First-principles data

At the PW91 level, the tungsten titanium vanadium oxide WTi2VO8 (Pmmm) (-1.5% uniaxial deformation along [100]) shows a magnetic moment of 0.16 μB/atom.

According to r2SCAN, C1 Cr1 N3 Ti3 (Cm) (-3% uniaxial deformation along [001], cell otherwise fixed) has a magnetic moment of 0.21 μB/atom.

According to PW91, FeCoB2 (I-4m2) (+2% uniaxial strain along [100]) has a magnetic moment of 0.38 μB/atom.

According to PW91, a sheet of LiFeI4 has a magnetic moment of 0.00 μB/atom.

According to PBE+U, the gadolinium iron carbide GdFe4C4 (P42/n) has a magnetic moment of 0.51 μB/atom.

According to PBE, full-Heusler MnNi2Sb has a magnetic moment of 0.99 μB/atom. When MnNi2Sb (Fm-3m) is measured, the saturation moment per atom is 0.8175 μB (low-temperature magnetization).

At the rev-vdW-DF2 level, Mn3O4 (Fd-3m) (at 8 GPa) shows a magnetic moment of 0.15 μB/atom. As measured, Mn3O4 (spinel) at ambient pressure has a saturation moment per atom of 0.264 μB (4 K).

At the PBE+D3 level, double perovskite Sr2CuTeO6 (+2.4% isotropic strain within the (001) plane) shows a magnetic moment of 0.10 μB/atom.

According to PBEsol, Co2Cu intermetallic (P-3m1) (+2% isotropic strain within the (0001) plane) has a magnetic moment of 1.07 μB/atom.

According to r2SCAN, Mn1 S1 Te1 (P-6m2) (fixed ReSTe cell) has a magnetic moment of 0.97 μB/atom.

According to PBE, the scandium bismuth iron oxide ScBi2FeO6 (R3) (+1% isotropic strain within the (0001) plane) has a magnetic moment of 0.50 μB/atom.

At the WC level, bcc Co shows a magnetic moment of 1.73 μB/atom. In experiments on it, the saturation moment per atom is 1.41 μB (bcc).

At the optB88-vdW level, ScMnCo intermetallic (Amm2) (remark: doubtful) shows a magnetic moment of 0.24 μB/atom.

According to PBE, MnFeNi2 intermetallic (P4/mmm) (-2% isotropic strain within the (001) plane) has a magnetic moment of 0.00 μB/atom.

According to r2SCAN, FePt2Ni intermetallic (P3m1) has a magnetic moment of 1.05 μB/atom.

According to LDA, RhCo intermetallic (P-6m2) has a magnetic moment of 1.11 μB/atom.